CdZn2O3 (space group P63mc); PBE0@PBE; calculated minimum direct band gap: 2.322 eV
GaAlN2 (space group Cm), -1% biaxial strain in the (010) plane; GGA-PBE; hole conductivity effective mass (directional harmonic mean): 0.539 m_0; energy relative to the unstrained structure: 2.741 meV atom⁻¹; average in-plane stress (σ<sub>xx</sub> + σ<sub>yy</sub>)/2 (tensile > 0): -3.838 GPa
2H-CuInO2 (space group P63/mmc); r²SCAN; Hill shear modulus: 39.60 GPa; E<sub>Hill</sub>: 108.6 GPa; C11: 190.2 GPa; C12: 81.08 GPa; C13: 109.7 GPa
SiGe (space group R3m), ε<sub>biax</sub> = +0.5% in the (11-20) plane; GGA-PBEsol; volume per atom: 21.5 A^3/atom
CuAu-type NiPt; GGA-PBE; magnetic moment per atom: 0.55 μB/atom; vs experiment: Ni0.5Pt0.5 (alloy, Fm-3m): saturation moment per atom = 0.22 μB (average moment per atom)
Al<sub>4</sub>Te<sub>2</sub>SeS (space group P3m1), +3% biaxial (0001) strain at constant perpendicular cell length; PBE+D3(BJ); lowest Γ-point phonon frequency excluding acoustic modes (imaginary reported as negative): 18.31 cm^-1
Cr<sub>3</sub>ZrCN<sub>3</sub> (space group P3m1); GGA-PBE (remark: doubtful: it includes the strain energy of another functional's geometry); heat of formation: -0.36 eV/atom
calcite-type GaBO<sub>3</sub> (space group R-3c), +3% biaxial (10-10) strain at constant perpendicular cell length; GGA-PBEsol; calculated minimum direct band gap: 3.427 eV
Ba<sub>3</sub>HfZr<sub>2</sub>O<sub>9</sub> (space group Cmmm); SevenNet-l3i5 (machine-learned potential) (remark: without LO-TO splitting); maximum zone-center phonon frequency (no LO-TO splitting): 735 cm^-1
KO<sub>3</sub>Br (space group R3m), ε<sub>biax</sub> = -1% in the (0001) plane; GGA-PBE; m<sub>e</sub>*: 0.89 m_0
RuBi2FeO6 (space group C2/m); GGA-PBEsol; volume per atom: 12.1 A^3/atom
Hf<sub>2</sub>Ti<sub>5</sub>N<sub>7</sub> (space group C2/m), ordering with C2/m symmetry, 52% of pairs unlike; PET-OMat-S (machine-learned potential) (remark: without LO-TO splitting); maximum zone-center phonon frequency (no LO-TO splitting): 630 cm^-1
antifluorite Li2Se (space group Fm-3m); GGA-PBEsol; calculated VBM–CBM gap: 2.84 eV
Hf<sub>2</sub>ZrTiO<sub>8</sub> (space group Cm), ε<sub>biax</sub> = -2% in the (010) plane; GGA-PBEsol; m<sub>e</sub>*: 0.89 m_0
V<sub>2</sub>Se<sub>3</sub>Te, two-dimensional structure, +1.2% equibiaxial in-plane strain; r²SCAN (remark: doubtful: the k-points may have missed a band edge, or a crossing of bands); calculated VBM–CBM gap: 0.32 eV
ZrTiGe<sub>2</sub> (space group P2/m); GGA-PBEsol; calculated VBM–CBM gap: 0.00 eV